{"formula": "(110) orthorhombic ordered Cd0.5Zn0.5S0.5Se0.5 surface", "sg": "Pmn21, no. 31", "case": "slab thickness = 14.0 Å", "xc": "HSE", "calculated lowest direct band-gap energy E_dir [eV]": 2.472, "lab value": "Cd0.5Zn0.5S0.5Se0.5 (wurtzite, P63mc): band gap = 2.43 eV (film, 300 K, optical transmission)"}
{"formula": "MgCdZn2O4", "sg": "I-4m2", "case": "(100) surface, 6.6 Å film", "xc": "HSEsol", "VBM depth below vacuum [eV]": 5.32}
{"formula": "cubic CsRbNbI6", "sg": "F-43m, no. 216", "xc": "PBEsol+DMFT", "largest local d moment surviving at long times in the paramagnet [μB]": 0.991, "max. instantaneous d moment [μB]": 1.753}
{"formula": "rhombohedral RaGa2Br6", "sg": "R3, no. 146", "case": "nanosheet, number of layers: 1", "xc": "rVV10", "calculated energy gap [eV]": 2.95}
{"formula": "(101) tetragonal Lu2MoO6 surface", "sg": "I-42m, no. 121", "case": "slab thickness = 7.7 Å", "xc": "r²SCAN", "VBM depth below vacuum [eV]": 6.71}
{"formula": "KAsSeO6", "sg": "P312", "case": "(11-20) surface, 9.7 Å film", "xc": "MS-B86bl", "remark": "doubtful: it includes the strain energy of another functional's geometry", "E_surf [J/m2]": 0.30}
{"formula": "Cu8Al", "sg": "I4/mmm", "xc": "LDA", "calculated energy gap [eV]": 0.00}
{"formula": "(110) tetragonal CuAu5Sn4 surface", "sg": "I4, no. 79", "case": "slab thickness = 11.8 Å", "xc": "r2SCAN+SOC", "calculated energy gap [eV]": 0.00}
{"formula": "monoclinic PdAu2Sn4", "sg": "C2/m, no. 12", "xc": "r2SCAN+SOC", "remark": "doubtful: it includes the strain energy of another functional's geometry", "heat of formation [eV/atom]": -0.24}
{"formula": "monoclinic Sc6TeSSe", "sg": "Cm, no. 8", "xc": "PET-MAD-S 1.6 (machine-learned potential)", "bulk modulus B [GPa]": 71}
{"formula": "orthorhombic La2Cu2O5", "sg": "Pbam, no. 55", "case": "Be substituting for Cu, 1-in-8 replacement", "xc": "GGA-PBEsol", "electronic density of states near the Fermi level (within about 0.4 eV) [states/eV per atom]": 0.226}
{"formula": "orthorhombic Zr6IrCu5", "sg": "Cmmm, no. 65", "xc": "HSE", "electronic density of states near the Fermi level (within about 0.4 eV) [states/eV per atom]": 0.743}
{"formula": "(110) cubic AuNiSb surface", "sg": "F-43m, no. 216", "case": "slab thickness = 4.2 Å", "xc": "HISS+SOC", "remark": "doubtful: it includes the strain energy of another functional's geometry", "E_surf [J/m2]": 0.98}
{"formula": "(10-11) hexagonal Yb5Si3 surface", "sg": "P63/mcm, no. 193", "case": "slab thickness = 9.5 Å", "xc": "GGA-PBEsol", "WF [eV]": 2.85}
{"formula": "Ba2CuTeO6", "sg": "I4/mmm", "case": "Se substituting for Te, 1 in 4", "xc": "GGA-PBEsol", "substitutional energy [eV]": 2.07}
{"formula": "Hf5In", "sg": "P4/mmm", "case": "neutral He interstitial, 24-atom cell", "xc": "vdW-DF3-opt2", "electronic density of states near the Fermi level (within about 0.4 eV) [states/eV per atom]": 1.018}
{"formula": "monoclinic NaLiPb2S3", "sg": "Cm, no. 8", "xc": "PET-MAD-S 1.6 (machine-learned potential)", "Voigt–Reuss–Hill shear modulus [GPa]": 15.55, "modulus of elasticity (Hill average) [GPa]": 38.35, "maximum zone-centre phonon frequency ω_max of the modelled cell [cm-1]": 357.4, "Poisson's ratio (Hill)": 0.233, "longitudinal wave velocity of the polycrystalline aggregate [km s⁻¹]": 3.026, "speed of sound (shear waves, polycrystal) [km s⁻¹]": 1.786}
{"formula": "monoclinic Cu2GeO3", "sg": "Cc, no. 9", "xc": "HISS", "calculated lowest direct band-gap energy E_dir [eV]": 2.598, "harmonic mean of the directional hole effective masses [m0]": 3.755}
{"formula": "Ga2TeS", "case": "sheet", "xc": "r2SCAN+D3(BJ)-ATM", "calculated largest gap near E_F [eV]": 1.738, "calculated occupied-unoccupied gap [eV]": 1.738}
{"formula": "rhombohedral Sc8P3S4O", "sg": "R-3m, no. 166", "case": "C substituting for P, 1-in-6 replacement", "xc": "vdW-DF2", "remark": "doubtful: it includes the strain energy of another functional's geometry", "substitutional energy [eV]": 0.85}
{"formula": "YRu2Ge2", "sg": "I4/mmm", "case": "(100) surface, 6.3 Å film", "xc": "GGA-PBEsol", "WF [eV]": 4.40}
{"formula": "tetragonal VPd2Zn", "sg": "P4/mmm, no. 123", "xc": "HSE", "remark": "doubtful: it includes the strain energy of another functional's geometry", "heat of formation [eV/atom]": -0.44}
{"formula": "monoclinic Sc3SiTe2", "sg": "C2/m, no. 12", "xc": "GGA-PBEsol", "volume [Å3/atom]": 22.9}
{"formula": "orthorhombic AuAsTe", "sg": "Pca21, no. 29", "case": "nanosheet, 2-layer stack", "xc": "HSE06+D3", "VBM depth below vacuum [eV]": 4.99}
{"formula": "1T'-WTe2", "sg": "P21/m, no. 11", "case": "nanosheet, 2-layer stack", "xc": "r2SCAN+rVV10", "calculated energy gap [eV]": 0.00, "lab value": "WTe2 (1T' monolayer, Pmn21): band gap = 0.06 eV (monolayer, film, ARPES)"}
{"formula": "orthorhombic Mo2Ir5Pt", "sg": "Amm2, no. 38", "case": "neutral missing Ir atom (site 2 of 3), 32-atom supercell", "xc": "GGA-PBEsol", "electronic density of states near the Fermi level (within about 0.4 eV) [states/eV per atom]": 0.731}
{"formula": "monoclinic MoVS3Se", "sg": "Pm, no. 6", "xc": "HSE06+D3(BJ)", "calculated energy gap [eV]": 0.00}
{"formula": "Sc2Ag2SnS6", "sg": "C2/m", "xc": "HSE", "remark": "doubtful: it includes the strain energy of another functional's geometry", "heat of formation [eV/atom]": -1.13}
{"formula": "(001) monoclinic Fe4Pt3Pd2 surface", "sg": "C2/m, no. 12", "case": "slab thickness = 23.0 Å", "xc": "vdW-DF-C09", "remark": "doubtful: it includes the strain energy of another functional's geometry", "E_surf [J/m2]": 2.77}
{"formula": "marcasite-type RuN2", "case": "Bi substituting for Ru, 1-in-8 replacement", "xc": "BLYP", "electronic density of states near the Fermi level (within about 0.4 eV) [states/eV per atom]": 0.431}
{"formula": "monoclinic VPt3S3Se5", "sg": "Cm, no. 8", "case": "nanosheet, number of layers: 1", "xc": "GAM", "magnetization M [μB/atom]": 0.08}
{"formula": "V3Rh2", "sg": "I4/mmm", "xc": "PET-MAD-S 1.6 (machine-learned potential)", "volume [Å3/atom]": 13.5}